## GeSb2Se4 (space group R3m)
HSEsol results
calculated Eg: 0.4 eV

## BiBr3 (space group C2/m), sheet, 2 layers
HSE06@PBE results
calculated Eg: 3.7 eV

## BiSSbTe2 (space group R3m, rhombohedral), 2D form, 2-layer-thick film
PBE0@PBE results
calculated Eg: 1.4 eV

## Hf2SSe4Te3Zr2, 2D form
GGA-PBE results
remark: doubtful: so small a gap may close between the k-points
calculated Eg: 0.1 eV

## Sb2SeTe2 (space group R3m, rhombohedral), 2D form, 1-layer-thick film
r²SCAN+D4 results
calculated Eg: 1.0 eV
experimental value: bulk Sb2SeTe2 (alloy, R-3m): band gap 0.42 eV (98 K, FTIR)

## ordered Hg0.8Zn0.2S (space group R3m, rhombohedral), (11-20)-oriented surface, 8.3 Å slab
HSE06+D4 results
calculated Eg: 1.7 eV

## ordered MgSe0.75Te0.25 (space group Cm, monoclinic)
HSE06@PBE results
calculated Eg: 2.9 eV

## Al2NiPt (space group P4/mmm, tetragonal)
GGA-PBEsol results
calculated Eg: 0.0 eV

## AsBrW (space group P63mc, hexagonal)
r²SCAN+rVV10 results
calculated Eg: 0.8 eV

## galena (PbS) (space group Fm-3m), (001) surface, 8.9 Å film
HSE06@PBE results
calculated Eg: 1.5 eV
experimental value: bulk PbS (Fm-3m): band gap 0.4 eV (298 K)

## HfO8Ti2Zr (space group Pmmm, orthorhombic)
GGA-PBE results
calculated Eg: 1.8 eV

## Mg5S4Se (space group R3m), (11-20) surface, 8.1 Å film
HSE results
calculated Eg: 4.1 eV